First-principles data

compound & symmetry & system & method & remark & result & observed \\
\hline
ZrAsBr & - & sheet, two layers, parallel, As over Br & DFT (LDA) & - & interlayer binding energy Eb of the two sheets 0.126 J/m² & - \\
Pt3Se4Te2 & - & 2D sheet, bilayer, 180° twist, Se on top of Te & PBE+D3(BJ) & - & lattice parameter a 3.860 Å; mean NN distance 2.580 Å; geometric thickness (center to center of the outermost atoms) 27.53 Å; spacing d between monolayer centers in the bilayer 14.98 Å & - \\
hexagonal HfSi2C3 & P63mc, hexagonal & - & PET-OMAD-S+D3(BJ) (machine-learned potential) & - & mean atomic volume 11.9 Å³ per atom & - \\
trigonal NiCoFe & P3m1, trigonal & - & DFT (PBE) & - & density of electronic states g(E) within roughly 0.4 eV on either side of the Fermi level 1.177 states/eV per atom; degree of spin polarisation around EF -54.40 %; highest spin magnetic moment among all atomic sites 2.465 μB & - \\
orthorhombic Ag3Al3Li2 & Pmmm, orthorhombic & superlattice period 1 + 1 & DFT (r2SCAN) & - & average distance between Al and its 12 nearest neighbours 2.849 Å & - \\
orthorhombic Hg2CdZnMg2Te6 & Pmn21, orthorhombic & superlattice period 2 + 2 & rev-vdW-DF2 & - & computed band gap 0.55 eV & - \\
Y4AlInN6 & Pmmm & 1 + 1 superlattice & DFT (LDA) & - & directional harmonic mean hole mass ⟨1/mh*⟩⁻¹ 0.414 mₑ & - \\
orthorhombic Ni2YLaC4 & Pmm2, orthorhombic & superlattice period 2 + 2 & DFT (PBEsol) & doubtful: it includes the strain energy of another functional's geometry & E_f -0.31 eV atom⁻¹ & - \\
trigonal Mg3AsP & P-3m1, trigonal & superlattice period 2 + 2 & GLLB-SC & - & directional harmonic mean hole mass ⟨1/mh*⟩⁻¹ 0.320 mₑ & - \\
orthorhombic InBr (indium(I) bromide) & Cmcm, orthorhombic & - & DFT (LDA) & - & effective mass of electrons 0.19 mₑ & - \\
trigonal Sn2Ni7Si2 & P3m1, trigonal & superlattice period 2 + 2 & optB88-vdW & doubtful: it includes the strain energy of another functional's geometry & E_f -0.18 eV atom⁻¹ & - \\
BiFeO3 & R3c & - & DFT (r2SCAN) & not the ground state & density of electronic states g(E) within roughly 0.4 eV on either side of the Fermi level 0.265 states/eV per atom; degree of spin polarisation around EF -26.51 %; highest spin magnetic moment among all atomic sites 4.002 μB & ordered moment 3.7 μB (perovskite, for Fe, neutron diffraction) \\
alpha-cesium tin iodide & Pm-3m, cubic & - & PET-OMat-S+D3(BJ) (machine-learned potential) & - & mean atomic volume 47.7 Å³ per atom & CsSnI3 (Pnma): volume 43.59 Å³/atom (300 K, diffraction) \\
hexagonal V4C2AsP & P-6m2, hexagonal & superlattice period 1 + 1 & MS2 & doubtful: it includes the strain energy of another functional's geometry & E_f -0.62 eV atom⁻¹ & - \\
trigonal Zn4TeSSe2 & P3m1, trigonal & superlattice period 1 + 1 & r²SCAN+D3(BJ) & - & effective mass of electrons 0.14 mₑ & - \\
VTe2 (vanadium ditelluride) & - & 2D sheet, bilayer, 180° twist, Te on top of V & DFT (LDA) & - & work function Φ 5.25 eV & - \\
triclinic Sr2SeSO6 & P-1, triclinic & superlattice period 2 + 2 & MACE-MPA-0 (machine-learned potential) & - & Hill-averaged shear modulus GH 23.14 GPa; Young's modulus (Voigt–Reuss–Hill average) 60.49 GPa; polycrystalline Poisson's ratio ν (Hill average) 0.307; longitudinal acoustic velocity (polycrystalline average) 4.518 km/s; S-wave velocity of the polycrystalline material 2.384 km/s; Debye temperature from elastic constants 317.6 K & - \\
trigonal Ti2LiO3 & P-3m1, trigonal & - & DFT (PBE) & - & D_calc 4.384 g/cc; mean NN distance 2.104 Å; lattice parameter a 3.009 Å; c-axis length 7.277 Å; average distance between Li and its 6 nearest neighbours 2.177 Å & - \\
SnGeS2 & Cm & - & DFT (PBE) & - & average distance between S and its 6 nearest neighbours 2.864 Å & - \\
GeSb2Te4 (GST124) & - & 2D sheet, 2L, θ = 0°, Te aligned over a deeper Te atom & rev-vdW-DF2 & - & lattice parameter a 4.256 Å; mean NN distance 2.985 Å; geometric thickness (center to center of the outermost atoms) 24.96 Å; spacing d between monolayer centers in the bilayer 13.89 Å & - \\
orthorhombic ordered Si0.5Ge0.5S2 & Pbcm, orthorhombic & superlattice period 2 + 2 & PBE+D3(BJ) & - & E_f -0.56 eV atom⁻¹ & - \\
orthorhombic PtPdSi2 & Pmn21, orthorhombic & superlattice period 2 + 2 & DFT (PBEsol) & - & computed band gap 0.00 eV & - \\
monoclinic PdNiGe2 & P21/m, monoclinic & superlattice period 1 + 1 & DFT (PBEsol) & - & mean atomic volume 14.9 Å³ per atom & - \\
tetragonal ordered Cd0.5Mg0.5O & P-4m2, tetragonal & - & DFT (PBEsol) & - & incompressibility 112 GPa & - \\
HfSe2 (hafnium diselenide) & - & 2D sheet, parallel bilayer, Se-on-Se stacking & DFT (LDA) & - & computed band gap 0.48 eV & - \\
ordered In0.5Ga0.5S & - & 2D sheet, parallel-stacked bilayer, S on top of In & PBE+rVV10L & doubtful & CBM depth below vacuum 4.98 eV & - \\
Cs2AgAuO2 & C2/m & 1 + 1 superlattice & DFT (PBE) & - & effective mass of electrons 1.03 mₑ & - \\
monoclinic WMoGe2Si2 & C2/m, monoclinic & superlattice period 2 + 2 & DFT (PBEsol) & - & computed band gap 0.00 eV & - \\
NbW2 & Fmmm & - & DFT (PBEsol) & - & density of electronic states g(E) within roughly 0.4 eV on either side of the Fermi level 0.475 states/eV per atom & - \\
BaSrCuO2Te & P4/mmm & 2 + 2 superlattice & MACE-MPA-0 (machine-learned potential) & - & C44 26.25 GPa; polycrystalline Poisson's ratio ν (Hill average) 0.269; longitudinal acoustic velocity (polycrystalline average) 4.178 km/s; S-wave velocity of the polycrystalline material 2.350 km/s; Debye temperature from elastic constants 281.7 K & - \\
hexagonal ordered Sn0.5Ge0.5C & P63mc, hexagonal & - & DFT (PBE) & - & effective mass of electrons 0.15 mₑ & - \\
monoclinic SbAsSSeI2 & P21, monoclinic & superlattice period 2 + 2 & PET-MAD-S 1.6+D3(BJ) (machine-learned potential) & - & mean atomic volume 30.1 Å³ per atom & - \\